Relaxed structures from a DFT study of Cu on Hf's site in HfS2 (P-3m1)

They can include metastable forms and reference structures, such as a clean host or a free molecule. Learned potentials proposed many of the starting structures, and made any amorphous part.

A periodic cell (CuHf35S72, charge +1), relaxed in r2SCAN+rVV10:
108
Lattice="10.8913 -6.2881 -5.8801 0 12.5762 -5.8801 10.8913 6.2881 5.8801" pbc="T T T"
S 10.87 -2.059 -7.359
S 12.736 7.322 -7.353
S 3.683 10.424 -7.374
S 12.765 1.048 -7.322
S 9.098 1.067 -7.311
S 7.288 4.191 -7.298
S 10.932 4.184 -7.316
S 14.55 4.18 -7.349
S 5.488 7.32 -7.319
S 9.112 7.333 -7.32
S 16.38 7.35 -7.345
S 7.314 10.478 -7.328
S 10.923 10.47 -7.346
S 14.579 10.469 -7.347
S 18.239 10.554 -7.191
Hf 9.002 -2.906 -5.889
Hf 10.962 0.036 -5.919
Hf 7.237 0.095 -5.89
Hf 5.459 3.178 -5.876
Hf 9.116 3.164 -5.878
Hf 12.748 3.152 -5.882
Hf 3.656 6.296 -5.877
Hf 7.298 6.296 -5.873
Hf 10.927 6.291 -5.892
Hf 14.564 6.279 -5.916
Hf 5.492 9.429 -5.896
Hf 9.115 9.428 -5.885
Hf 12.746 9.43 -5.917
Hf 16.368 9.403 -5.883
Hf 7.299 12.558 -5.873
Hf 19.994 9.471 -5.663
Hf 18.178 12.46 -5.559
S 10.672 -4.632 -4.931
S 1.876 11.534 -4.575
S 12.715 -1.154 -4.526
S 10.934 2.093 -4.454
S 12.756 5.245 -4.463
S 16.36 5.226 -4.48
S 3.691 8.373 -4.452
S 10.943 8.383 -4.465
S 14.54 8.367 -4.472
S 5.467 11.534 -4.489
S 12.755 11.517 -4.483
S 9.117 -0.996 -4.425
S 7.294 2.102 -4.435
S 14.564 2.091 -4.45
S 5.487 5.238 -4.439
S 9.121 5.247 -4.443
S 18.113 8.312 -4.409
S 7.303 8.388 -4.446
S 9.137 11.519 -4.45
S 16.272 11.473 -4.363
S 19.841 11.373 -4.186
S 2.06 1.097 -1.677
S 12.756 1.036 -1.46
S 5.57 1.069 -1.466
S 3.718 4.215 -1.493
S 18.152 4.212 -1.475
S 16.36 7.346 -1.453
S 7.296 10.468 -1.458
S 12.745 13.581 -1.451
S 9.123 1.052 -1.431
S 7.301 4.186 -1.424
S 10.911 4.184 -1.437
S 14.556 4.182 -1.446
S 5.476 7.311 -1.425
S 9.106 7.324 -1.433
S 12.73 7.334 -1.444
S 10.921 10.472 -1.444
S 14.553 10.47 -1.436
S 9.122 13.667 -1.392
S 10.888 16.699 -1.372
S 16.495 0.997 -1.346
S 20.508 0.998 -0.807
Cu 0.627 -0.241 -0.391
Hf 3.673 -0.002 -0.157
Hf 1.908 3.124 -0.239
Hf 14.563 -0.015 -0.051
Hf 10.925 -0.011 -0.019
Hf 5.512 3.126 0.012
Hf 9.117 3.129 0.015
Hf 12.733 3.133 -0.024
Hf 16.339 3.119 0.01
Hf 3.673 6.285 0.028
Hf 7.299 6.277 0.009
Hf 10.923 6.284 -0.005
Hf 14.537 6.283 -0.014
Hf 5.493 9.436 -0.022
Hf 9.107 9.435 -0.014
Hf 12.728 9.435 -0.01
Hf 7.315 12.588 -0.035
Hf 10.916 12.574 -0.002
Hf 12.745 15.697 -0.028
S 3.572 2.079 1.332
S 10.939 2.084 1.431
S 14.548 2.074 1.414
S 5.477 5.221 1.445
S 12.745 5.221 1.418
S 16.367 5.254 1.414
S 7.291 8.381 1.432
S 10.916 8.376 1.431
S 14.549 8.378 1.423
S 9.099 11.518 1.424
S 12.745 11.512 1.432
S 7.29 2.084 1.454
S 18.197 2.177 1.451
S 9.119 5.235 1.451
S 10.987 14.632 1.481

A periodic cell (CuHf35S72, charge +1), relaxed in r2SCAN+rVV10:
108
Lattice="10.8913 -6.2881 -5.8801 0 12.5762 -5.8801 10.8913 6.2881 5.8801" pbc="T T T"
S 18.141 10.434 -7.35
S 10.959 -2.045 -7.343
S 9.047 1.062 -7.298
S 12.717 1.081 -7.292
S 7.262 4.195 -7.318
S 10.877 4.2 -7.289
S 14.522 4.211 -7.286
S 9.078 7.339 -7.332
S 16.325 7.341 -7.301
S 5.43 7.363 -7.323
S 12.701 7.356 -7.304
S 7.237 10.485 -7.329
S 10.892 10.49 -7.324
S 14.509 10.494 -7.299
S 3.565 10.577 -7.187
Hf 12.839 -2.886 -5.879
Hf 10.848 0.046 -5.902
Hf 14.582 0.122 -5.868
Hf 5.431 3.158 -5.872
Hf 9.065 3.164 -5.856
Hf 12.7 3.18 -5.862
Hf 16.358 3.197 -5.868
Hf 7.251 6.298 -5.893
Hf 10.89 6.311 -5.87
Hf 14.517 6.313 -5.86
Hf 18.154 6.308 -5.866
Hf 5.438 9.425 -5.874
Hf 9.071 9.445 -5.896
Hf 12.702 9.447 -5.864
Hf 19.955 9.422 -5.87
Hf 16.331 9.45 -5.868
Cu 21.479 12.187 -5.933
Hf 7.25 0.006 -5.821
Hf 14.535 12.571 -5.837
Hf 1.808 9.485 -5.673
Hf 3.635 12.491 -5.558
S 11.12 -4.628 -4.984
S 9.102 -1.158 -4.527
S 5.449 5.247 -4.458
S 7.265 8.392 -4.457
S 9.059 11.532 -4.463
S 16.372 11.549 -4.466
S 19.918 11.509 -4.485
S 12.707 -0.99 -4.412
S 7.252 2.099 -4.421
S 10.886 2.101 -4.433
S 14.524 2.122 -4.415
S 9.062 5.262 -4.443
S 12.695 5.263 -4.427
S 16.324 5.251 -4.427
S 3.684 8.338 -4.405
S 10.872 8.402 -4.442
S 14.511 8.403 -4.428
S 18.121 8.373 -4.426
S 5.529 11.496 -4.356
S 12.682 11.536 -4.426
S 1.93 11.409 -4.202
S 19.796 1.084 -1.644
S 3.666 4.229 -1.457
S 18.072 4.25 -1.494
S 9.065 1.053 -1.44
S 12.701 1.065 -1.4
S 16.258 1.08 -1.443
S 7.255 4.199 -1.427
S 10.906 4.201 -1.412
S 14.513 4.203 -1.396
S 9.087 7.349 -1.428
S 12.717 7.337 -1.414
S 16.335 7.329 -1.397
S 5.455 7.359 -1.441
S 7.264 10.482 -1.427
S 10.897 10.489 -1.425
S 14.522 10.476 -1.433
S 9.066 13.596 -1.428
S 12.688 13.679 -1.381
S 10.891 16.705 -1.378
S 5.323 1.02 -1.33
S 1.325 1.031 -0.86
Hf 19.882 3.119 -0.291
Hf 18.181 0.025 -0.165
Hf 7.257 0 -0.036
Hf 10.895 0.005 0.004
Hf 5.489 3.136 0.039
Hf 12.702 3.144 0.042
Hf 16.316 3.142 0.027
Hf 9.086 3.152 -0.002
Hf 7.28 6.307 0.006
Hf 10.897 6.306 0.015
Hf 14.518 6.293 0.038
Hf 9.086 9.449 0.008
Hf 12.704 9.444 0.006
Hf 10.893 12.588 0.016
Hf 14.492 12.598 -0.017
S 18.256 2.096 1.339
S 7.272 2.088 1.437
S 9.075 5.24 1.434
S 5.452 5.273 1.434
S 7.262 8.4 1.433
S 9.068 11.527 1.449
S 12.709 11.529 1.444
S 10.874 2.098 1.455
S 14.537 2.104 1.475
S 3.618 2.196 1.474
S 16.34 5.234 1.473
S 12.693 5.253 1.477
S 10.897 8.396 1.452
S 14.521 8.399 1.46
S 10.837 14.646 1.499

A periodic cell (CuHf17S36, charge +1), relaxed in r2SCAN+rVV10:
54
Lattice="10.8913 0 0 5.4457 9.4321 0 0 0 11.7602" pbc="T T T"
Cu 0.007 0.007 0.014
Hf 5.442 3.131 0.033
Hf 9.06 9.414 0.036
Hf 12.676 3.142 0.079
Hf 9.096 3.156 0.068
S 14.671 8.471 1.324
S 5.449 5.249 1.434
S 12.728 5.279 1.447
S 7.154 8.442 1.371
S 3.64 2.089 1.463
S 7.26 2.092 1.458
S 10.892 2.087 1.458
S 9.072 5.269 1.456
S 10.908 8.388 1.45
S 12.713 7.337 4.45
S 1.815 1.044 4.46
S 9.073 1.043 4.454
S 5.441 1.054 4.463
S 3.63 4.19 4.462
S 7.253 4.191 4.46
S 10.891 4.193 4.453
S 5.445 7.336 4.463
S 9.064 7.339 4.459
Hf 3.628 0 5.899
Hf 7.258 0.001 5.89
Hf 10.888 0 5.895
Hf 5.444 3.146 5.905
Hf 9.074 3.146 5.883
Hf 12.704 3.146 5.891
Hf 7.255 6.284 5.905
Hf 10.888 6.287 5.883
Hf 14.519 6.286 5.9
S 3.62 2.095 7.34
S 7.266 2.093 7.33
S 10.884 2.097 7.325
S 5.44 5.238 7.337
S 9.077 5.241 7.327
S 12.702 5.243 7.328
S 7.257 8.388 7.334
S 10.89 8.379 7.325
S 14.516 8.389 7.33
S 5.44 1.045 10.339
S 3.622 4.161 10.341
S 7.275 4.168 10.338
S 5.456 7.349 10.338
S 9.083 7.339 10.332
S 12.703 7.34 10.325
S 9.203 0.986 10.432
S 10.895 4.182 10.36
S 1.687 0.973 10.454
Hf 3.669 6.282 11.713
Hf 7.25 6.282 11.731
Hf 7.278 0.015 11.753
Hf 10.905 6.303 11.753

A periodic cell (CuHf35S72, charge +1), relaxed in r2SCAN+rVV10:
108
Lattice="10.8913 -6.2881 -5.8801 0 12.5762 -5.8801 10.8913 6.2881 5.8801" pbc="T T T"
S 10.897 -2.094 -7.288
S 9.081 1.048 -7.306
S 12.71 1.047 -7.306
S 7.265 4.196 -7.311
S 10.895 4.195 -7.311
S 14.524 4.198 -7.309
S 5.444 7.335 -7.31
S 9.077 7.333 -7.31
S 12.714 7.334 -7.31
S 16.348 7.337 -7.31
S 3.637 10.487 -7.321
S 7.259 10.483 -7.309
S 10.896 10.479 -7.31
S 14.534 10.482 -7.311
S 18.157 10.487 -7.331
Hf 7.267 -0.004 -5.881
Hf 10.896 0.006 -5.874
Hf 5.449 3.144 -5.878
Hf 9.082 3.149 -5.876
Hf 12.709 3.149 -5.875
Hf 3.632 6.292 -5.876
Hf 7.264 6.294 -5.876
Hf 10.896 6.291 -5.877
Hf 14.528 6.297 -5.875
Hf 18.159 6.296 -5.876
Hf 5.438 9.435 -5.882
Hf 9.077 9.431 -5.879
Hf 12.717 9.432 -5.879
Hf 16.36 9.439 -5.885
Hf 3.606 12.571 -5.868
Hf 14.536 12.574 -5.88
Hf 9.103 -3.14 -5.825
Hf 12.682 -3.147 -5.819
S 20.116 11.596 -4.561
S 14.525 2.092 -4.45
S 3.608 8.405 -4.455
S 18.189 8.41 -4.459
S 9.073 11.528 -4.451
S 12.719 11.528 -4.451
S 1.693 11.582 -4.536
S 10.894 -4.204 -4.427
S 9.084 -1.034 -4.423
S 12.705 -1.036 -4.423
S 7.265 2.092 -4.449
S 10.894 2.103 -4.443
S 5.444 5.242 -4.446
S 9.079 5.243 -4.444
S 12.713 5.244 -4.444
S 16.347 5.244 -4.446
S 7.259 8.388 -4.447
S 10.897 8.387 -4.449
S 14.537 8.392 -4.449
S 5.43 11.524 -4.441
S 16.369 11.529 -4.449
S 9.086 13.608 -1.456
S 12.707 13.611 -1.453
S 10.899 16.779 -1.451
S 5.421 1.046 -1.428
S 9.072 1.047 -1.427
S 12.718 1.047 -1.427
S 16.36 1.051 -1.437
S 3.603 4.166 -1.418
S 7.254 4.183 -1.429
S 10.894 4.189 -1.429
S 14.532 4.187 -1.43
S 18.184 4.17 -1.421
S 5.444 7.332 -1.431
S 9.077 7.331 -1.433
S 12.712 7.332 -1.434
S 16.346 7.333 -1.431
S 7.265 10.483 -1.427
S 10.896 10.472 -1.434
S 14.526 10.483 -1.428
S 1.68 0.982 -1.322
S 20.104 0.991 -1.336
Hf 9.11 15.719 -0.061
Cu 0.006 0 0.001
Hf 7.254 0.001 0.002
Hf 10.895 -0.001 0.001
Hf 18.181 0.003 -0.01
Hf 5.431 3.135 0.007
Hf 9.073 3.143 0.002
Hf 12.714 3.144 0.001
Hf 16.353 3.139 0.005
Hf 3.632 6.279 -0.001
Hf 7.262 6.278 -0.002
Hf 10.894 6.285 -0.001
Hf 14.526 6.281 -0.002
Hf 5.449 9.431 0.002
Hf 9.082 9.426 -0.001
Hf 12.709 9.426 -0.001
Hf 10.896 12.569 -0.003
Hf 12.688 15.718 -0.049
S 7.258 2.093 1.434
S 10.895 2.096 1.433
S 14.532 2.091 1.431
S 18.153 2.087 1.444
S 5.443 5.238 1.433
S 9.077 5.242 1.432
S 12.713 5.242 1.432
S 16.347 5.239 1.432
S 7.266 8.378 1.432
S 10.896 8.381 1.434
S 14.525 8.379 1.434
S 9.081 11.529 1.428
S 12.71 11.527 1.43
S 10.893 14.668 1.412
S 3.633 2.088 1.453

A periodic cell (CuHf35S72, atomic moments summing to 0.8 μB), relaxed in r2SCAN+rVV10 with forces of up to 0.16 eV/Å left:
108
Lattice="10.8913 -6.2881 -5.8801 0 12.5762 -5.8801 10.8913 6.2881 5.8801" pbc="T T T"
S 10.96 -2.021 -7.353
S 18.137 10.447 -7.353
S 9.053 1.074 -7.299
S 12.724 1.091 -7.297
S 7.254 4.199 -7.306
S 10.879 4.212 -7.296
S 14.526 4.217 -7.291
S 16.331 7.346 -7.306
S 5.435 7.367 -7.324
S 9.078 7.351 -7.331
S 12.704 7.359 -7.309
S 7.237 10.494 -7.324
S 10.895 10.491 -7.331
S 14.51 10.5 -7.308
S 3.58 10.594 -7.2
Cu 21.381 12.204 -6.014
Hf 12.83 -2.897 -5.877
Hf 10.857 0.048 -5.9
Hf 14.578 0.117 -5.873
Hf 5.43 3.166 -5.861
Hf 9.069 3.174 -5.859
Hf 12.7 3.187 -5.87
Hf 16.363 3.209 -5.871
Hf 7.252 6.307 -5.892
Hf 10.89 6.321 -5.877
Hf 14.522 6.317 -5.867
Hf 18.167 6.33 -5.87
Hf 5.429 9.432 -5.874
Hf 9.072 9.454 -5.895
Hf 12.708 9.452 -5.871
Hf 16.336 9.455 -5.87
Hf 19.975 9.462 -5.881
Hf 14.543 12.579 -5.856
Hf 7.26 0.014 -5.831
Hf 1.792 9.512 -5.718
Hf 3.618 12.515 -5.562
S 11.133 -4.604 -4.977
S 9.105 -1.142 -4.524
S 5.451 5.258 -4.454
S 7.267 8.403 -4.458
S 9.064 11.544 -4.47
S 19.883 11.503 -4.464
S 16.355 11.553 -4.469
S 12.703 -0.978 -4.412
S 7.261 2.103 -4.422
S 10.889 2.114 -4.436
S 14.525 2.127 -4.428
S 9.066 5.273 -4.444
S 12.697 5.273 -4.434
S 16.331 5.262 -4.432
S 3.673 8.352 -4.418
S 10.878 8.411 -4.446
S 14.511 8.406 -4.433
S 18.121 8.381 -4.436
S 5.528 11.51 -4.369
S 12.687 11.542 -4.439
S 1.93 11.421 -4.226
S 19.803 1.088 -1.637
S 3.674 4.235 -1.46
S 18.089 4.254 -1.49
S 9.067 1.061 -1.447
S 12.703 1.074 -1.414
S 16.269 1.08 -1.444
S 7.263 4.211 -1.433
S 10.91 4.213 -1.424
S 14.522 4.213 -1.405
S 12.721 7.349 -1.418
S 16.342 7.341 -1.399
S 5.454 7.366 -1.438
S 9.092 7.358 -1.431
S 7.268 10.494 -1.43
S 10.899 10.495 -1.429
S 14.525 10.483 -1.426
S 9.07 13.601 -1.434
S 12.7 13.673 -1.393
S 10.893 16.681 -1.424
S 5.333 1.033 -1.341
S 1.34 1.051 -0.866
Hf 19.91 3.118 -0.285
Hf 18.198 0.019 -0.132
Hf 7.254 0.015 -0.038
Hf 10.899 0.008 -0.008
Hf 5.482 3.144 0.029
Hf 16.324 3.138 0.016
Hf 9.087 3.161 -0.011
Hf 12.705 3.155 0.028
Hf 7.283 6.312 0.003
Hf 10.901 6.313 0.01
Hf 14.526 6.304 0.029
Hf 9.086 9.459 0.005
Hf 12.704 9.457 0.007
Hf 10.895 12.605 0.004
Hf 14.492 12.613 -0.011
S 18.262 2.115 1.341
S 7.278 2.1 1.429
S 10.882 2.101 1.437
S 9.079 5.247 1.428
S 5.456 5.285 1.429
S 7.264 8.408 1.429
S 10.897 8.401 1.447
S 9.075 11.538 1.443
S 12.709 11.541 1.442
S 14.534 2.11 1.462
S 3.64 2.21 1.482
S 16.348 5.236 1.458
S 12.702 5.26 1.463
S 14.514 8.401 1.464
S 10.846 14.659 1.485

A periodic cell (CuHf17S36, atomic moments summing to 0.7 μB), relaxed in r2SCAN+rVV10:
54
Lattice="10.8913 0 0 5.4457 9.4321 0 0 0 11.7602" pbc="T T T"
Hf 5.442 3.103 0.043
Hf 10.909 6.269 0.022
Cu 5.455 9.4 0.02
Hf 9.055 9.389 0.038
Hf 12.735 9.411 0.011
Hf 9.103 3.12 0.115
Hf 12.675 3.101 0.129
S 14.675 8.426 1.33
S 5.45 5.219 1.426
S 7.137 8.403 1.353
S 3.655 2.049 1.486
S 7.25 2.053 1.477
S 10.892 2.076 1.52
S 9.057 5.255 1.472
S 12.744 5.259 1.462
S 10.906 8.359 1.463
S 1.813 1.037 4.475
S 5.443 1.044 4.479
S 9.07 1.038 4.473
S 3.629 4.182 4.479
S 7.253 4.18 4.479
S 10.89 4.182 4.465
S 5.441 7.329 4.471
S 9.067 7.333 4.464
S 12.71 7.332 4.459
Hf 1.809 3.133 5.907
Hf 5.44 3.134 5.917
Hf 9.077 3.134 5.904
Hf 7.255 6.282 5.906
Hf 10.891 6.283 5.893
Hf 14.517 6.284 5.905
Hf 5.441 9.424 5.907
Hf 9.072 9.424 5.907
Hf 12.704 9.421 5.905
S 3.62 2.083 7.349
S 7.264 2.081 7.344
S 10.886 2.086 7.342
S 5.44 5.236 7.346
S 9.078 5.236 7.331
S 12.698 5.233 7.334
S 7.258 8.376 7.339
S 10.888 8.369 7.334
S 14.517 8.376 7.34
S 5.462 7.306 10.312
S 9.097 7.312 10.341
S 12.696 7.313 10.335
S 5.444 1.014 10.353
S 3.61 4.114 10.358
S 7.293 4.117 10.354
S 10.903 4.146 10.402
S 1.685 0.95 10.471
S 9.212 0.965 10.465
Hf 7.253 6.246 11.715
Hf 3.67 6.251 11.697

A periodic cell (CuHf35S72, atomic moments summing to 0.7 μB), relaxed in r2SCAN+rVV10:
108
Lattice="10.8913 -6.2881 -5.8801 0 12.5762 -5.8801 10.8913 6.2881 5.8801" pbc="T T T"
S 10.896 -2.113 -7.273
S 9.088 1.028 -7.311
S 12.706 1.027 -7.311
S 7.273 4.177 -7.314
S 10.899 4.175 -7.309
S 14.525 4.175 -7.315
S 5.447 7.318 -7.309
S 9.079 7.327 -7.306
S 12.717 7.326 -7.305
S 16.351 7.316 -7.309
S 3.644 10.475 -7.328
S 7.259 10.467 -7.312
S 10.897 10.467 -7.314
S 14.536 10.47 -7.31
S 18.152 10.478 -7.332
Hf 7.277 -0.024 -5.881
Hf 10.898 -0.01 -5.865
Hf 5.455 3.126 -5.876
Hf 9.087 3.125 -5.875
Hf 12.712 3.124 -5.875
Hf 3.632 6.278 -5.873
Hf 7.266 6.277 -5.875
Hf 10.898 6.274 -5.877
Hf 14.532 6.274 -5.876
Hf 5.437 9.419 -5.883
Hf 9.077 9.424 -5.876
Hf 12.717 9.424 -5.877
Hf 16.361 9.42 -5.885
Cu 0.007 12.557 -5.878
Hf 3.595 12.559 -5.874
Hf 7.248 12.559 -5.879
Hf 10.897 12.561 -5.88
Hf 14.548 12.563 -5.88
Hf 18.202 12.566 -5.883
Hf 9.119 -3.168 -5.795
Hf 12.671 -3.168 -5.79
S 20.12 11.576 -4.554
S 3.599 8.397 -4.464
S 18.198 8.397 -4.467
S 1.681 11.57 -4.544
S 10.895 -4.2 -4.376
S 9.085 -1.045 -4.415
S 12.71 -1.04 -4.413
S 7.268 2.076 -4.446
S 10.899 2.09 -4.433
S 14.53 2.078 -4.445
S 5.446 5.225 -4.444
S 9.08 5.223 -4.444
S 12.715 5.222 -4.445
S 16.352 5.225 -4.444
S 7.261 8.374 -4.447
S 10.897 8.374 -4.447
S 14.536 8.373 -4.45
S 5.421 11.508 -4.443
S 9.074 11.521 -4.446
S 12.724 11.523 -4.449
S 16.378 11.511 -4.448
S 9.086 13.589 -1.458
S 12.711 13.59 -1.456
S 10.9 16.75 -1.493
S 5.418 1.033 -1.431
S 9.072 1.022 -1.431
S 12.722 1.023 -1.432
S 16.377 1.037 -1.435
S 3.596 4.147 -1.407
S 18.198 4.147 -1.41
S 7.257 4.17 -1.427
S 10.898 4.169 -1.43
S 14.538 4.169 -1.429
S 5.443 7.317 -1.431
S 9.079 7.319 -1.431
S 12.717 7.319 -1.429
S 16.352 7.317 -1.43
S 7.265 10.464 -1.429
S 10.896 10.453 -1.438
S 14.53 10.464 -1.426
S 1.678 0.972 -1.321
S 20.118 0.975 -1.328
Hf 9.12 15.713 -0.079
Hf 12.678 15.711 -0.073
Hf 5.432 3.122 0.007
Hf 9.076 3.121 -0.001
Hf 12.719 3.121 -0.002
Hf 16.362 3.124 0.008
Hf 3.627 6.264 -0.001
Hf 7.262 6.269 0
Hf 10.897 6.268 0.002
Hf 14.533 6.265 0.001
Hf 5.451 9.414 0.003
Hf 9.081 9.416 0.002
Hf 12.71 9.416 0.003
Hf 7.276 12.565 0.006
Hf 10.897 12.553 -0.006
S 7.259 2.074 1.433
S 10.898 2.079 1.435
S 14.537 2.077 1.434
S 5.443 5.225 1.433
S 9.077 5.218 1.429
S 12.717 5.218 1.43
S 16.353 5.224 1.435
S 7.269 8.366 1.442
S 10.896 8.368 1.435
S 14.526 8.365 1.439
S 9.088 11.513 1.437
S 12.709 11.515 1.436
S 10.897 14.657 1.402
S 3.642 2.069 1.457
S 18.152 2.07 1.457

A periodic cell (CuHf17S36, atomic moments summing to 0.7 μB), relaxed in r2SCAN+rVV10 with forces of up to 0.13 eV/Å left:
54
Lattice="10.8913 0 0 5.4457 9.4321 0 0 0 11.7602" pbc="T T T"
Hf 1.801 3.095 0.014
Cu 5.475 9.397 0.037
Hf 7.31 6.243 0.053
Hf 9.117 9.379 0.058
S 10.871 1.959 1.32
S 14.663 8.454 1.306
S 3.65 2.087 1.437
S 7.3 2.064 1.352
S 5.453 5.197 1.434
S 9.13 5.163 1.407
S 12.729 5.223 1.428
S 10.97 8.363 1.399
S 7.281 8.352 1.463
S 1.811 1.045 4.42
S 9.069 1.043 4.418
S 5.436 1.055 4.424
S 3.626 4.188 4.419
S 7.247 4.188 4.427
S 10.889 4.184 4.413
S 5.441 7.336 4.424
S 9.059 7.34 4.416
S 12.71 7.336 4.409
Hf 7.254 0 5.849
Hf 9.07 3.139 5.849
Hf 10.89 6.287 5.84
Hf 3.623 0.003 5.859
Hf 10.886 -0.001 5.855
Hf 1.812 3.14 5.85
Hf 5.43 3.146 5.864
Hf 7.249 6.285 5.862
Hf 14.516 6.283 5.851
S 3.616 2.093 7.302
S 7.251 2.094 7.283
S 10.89 2.097 7.283
S 5.435 5.244 7.301
S 9.077 5.241 7.279
S 12.696 5.238 7.278
S 7.256 8.383 7.293
S 10.884 8.376 7.282
S 14.514 8.377 7.281
S 9.018 1.079 10.176
S 5.386 1.026 10.297
S 3.634 4.173 10.318
S 7.232 4.229 10.288
S 10.944 4.178 10.283
S 9.093 7.312 10.342
S 12.744 7.287 10.283
S 1.675 0.912 10.476
S 5.496 7.474 10.464
Hf 7.343 0.02 11.603
Hf 9.082 3.086 11.613
Hf 5.443 3.111 11.749
Hf 10.93 6.267 11.727
Hf 3.666 6.274 11.755

A periodic cell (CuHf35S72, atomic moments summing to 0.7 μB), relaxed in r2SCAN+rVV10:
108
Lattice="10.8913 -6.2881 -5.8801 0 12.5762 -5.8801 10.8913 6.2881 5.8801" pbc="T T T"
S 10.93 -2.11 -7.34
S 9.093 1.03 -7.314
S 12.724 1.029 -7.313
S 7.284 4.181 -7.324
S 10.907 4.179 -7.317
S 14.532 4.186 -7.323
S 5.466 7.326 -7.321
S 9.102 7.318 -7.325
S 12.727 7.328 -7.32
S 16.361 7.329 -7.317
S 3.643 10.473 -7.295
S 7.277 10.464 -7.319
S 10.913 10.461 -7.324
S 14.545 10.471 -7.319
S 18.18 10.452 -7.344
Hf 7.281 -0.021 -5.88
Hf 10.903 -0.035 -5.887
Hf 9.098 3.128 -5.884
Hf 12.718 3.129 -5.884
Hf 7.288 6.278 -5.89
Hf 10.917 6.275 -5.886
Hf 14.54 6.286 -5.885
Hf 5.464 9.419 -5.887
Hf 9.098 9.41 -5.89
Hf 12.734 9.419 -5.885
Hf 16.37 9.438 -5.889
Cu 0.026 12.556 -5.871
Hf 10.912 12.563 -5.89
Hf 14.555 12.561 -5.88
Hf 1.848 9.438 -5.823
Hf 3.636 12.542 -5.821
S 20.11 11.61 -4.557
S 10.888 -4.353 -4.549
S 9.094 -1.108 -4.478
S 7.275 2.084 -4.454
S 10.907 2.073 -4.455
S 14.538 2.078 -4.462
S 5.47 5.229 -4.46
S 9.098 5.228 -4.454
S 12.729 5.228 -4.452
S 16.358 5.234 -4.461
S 7.281 8.371 -4.454
S 10.915 8.372 -4.453
S 14.55 8.38 -4.454
S 18.184 8.394 -4.452
S 9.092 11.509 -4.461
S 12.725 11.518 -4.454
S 16.4 11.536 -4.477
S 12.714 -1.081 -4.448
S 3.664 8.359 -4.434
S 1.834 11.514 -4.404
S 5.48 11.506 -4.433
S 16.328 1.047 -1.469
S 19.953 1.055 -1.53
S 18.152 4.199 -1.468
S 5.425 1.017 -1.427
S 9.092 1.038 -1.445
S 12.724 1.036 -1.435
S 3.627 4.152 -1.439
S 7.261 4.17 -1.443
S 10.905 4.181 -1.449
S 14.53 4.188 -1.448
S 5.459 7.318 -1.441
S 9.091 7.323 -1.449
S 12.721 7.324 -1.45
S 16.352 7.326 -1.438
S 7.282 10.474 -1.441
S 10.911 10.483 -1.443
S 14.538 10.466 -1.448
S 9.107 13.64 -1.441
S 12.724 13.651 -1.425
S 1.697 0.936 -1.319
S 10.93 16.915 -1.327
Hf 18.208 0.019 -0.106
Hf 19.976 3.086 -0.102
Hf 7.28 -0.011 -0.015
Hf 1.808 3.097 0.01
Hf 5.442 3.119 -0.003
Hf 9.086 3.139 -0.016
Hf 12.721 3.137 -0.013
Hf 16.352 3.135 -0.021
Hf 3.643 6.261 -0.009
Hf 7.279 6.268 -0.016
Hf 10.907 6.276 -0.015
Hf 14.534 6.278 -0.011
Hf 5.46 9.422 -0.015
Hf 9.1 9.42 -0.016
Hf 12.717 9.419 -0.016
Hf 16.356 9.417 -0.01
Hf 7.284 12.575 -0.01
Hf 10.91 12.583 -0.005
Hf 14.544 12.556 -0.015
Hf 9.112 15.743 0
S 7.276 2.082 1.417
S 10.905 2.089 1.422
S 14.542 2.089 1.418
S 18.177 2.078 1.382
S 5.462 5.222 1.421
S 9.094 5.228 1.42
S 12.719 5.232 1.422
S 16.348 5.225 1.422
S 7.278 8.371 1.412
S 10.91 8.371 1.419
S 14.534 8.374 1.426
S 9.096 11.518 1.418
S 12.726 11.516 1.416
S 10.901 14.661 1.445
S 3.642 2.089 1.451

A periodic cell (CuHf17S36, charge +1), relaxed in HSE06:
54
Lattice="10.8913 0 0 5.4457 9.4321 0 0 0 11.7602" pbc="T T T"
Hf 5.444 3.155 0.069
Hf 7.299 6.347 0.316
Hf 9.024 9.38 0.361
S 11.132 1.731 0.964
S 14.608 8.546 1.123
S 7.325 2.088 1.399
S 3.588 2.21 1.498
S 9.188 5.126 1.49
S 5.36 5.251 1.515
S 12.714 5.334 1.464
S 10.986 8.399 1.506
S 7.387 8.255 1.739
S 9.115 1.046 4.447
S 1.859 1.047 4.475
S 5.471 1.056 4.473
S 3.668 4.185 4.482
S 7.283 4.194 4.477
S 10.934 4.186 4.46
S 5.484 7.329 4.474
S 9.107 7.334 4.483
S 12.753 7.334 4.452
Hf 1.85 3.137 5.912
Hf 5.475 3.145 5.919
Hf 9.109 3.147 5.888
Hf 3.67 6.289 5.905
Hf 7.3 6.289 5.923
Hf 10.926 6.291 5.898
Hf 5.486 9.429 5.893
Hf 9.114 9.427 5.917
Hf 12.739 9.43 5.887
S 7.306 2.087 7.341
S 10.918 2.092 7.336
S 9.121 5.235 7.338
S 12.738 5.242 7.334
S 10.938 8.382 7.337
S 14.553 8.387 7.331
S 3.663 2.09 7.358
S 5.476 5.241 7.353
S 7.291 8.39 7.358
S 8.807 1.21 10.099
S 3.674 4.192 10.288
S 10.909 4.279 10.308
S 12.677 7.327 10.283
S 5.207 1.061 10.415
S 7.232 4.274 10.371
S 5.588 7.17 10.351
S 8.987 7.444 10.486
Cu 15.643 9.119 10.909
S 1.216 1.032 10.984
Hf 7.178 0.058 11.612
Hf 9.02 3.213 11.649
Hf 3.687 6.36 11.716
Hf 10.861 6.357 11.746
Hf 12.782 3.412 11.756
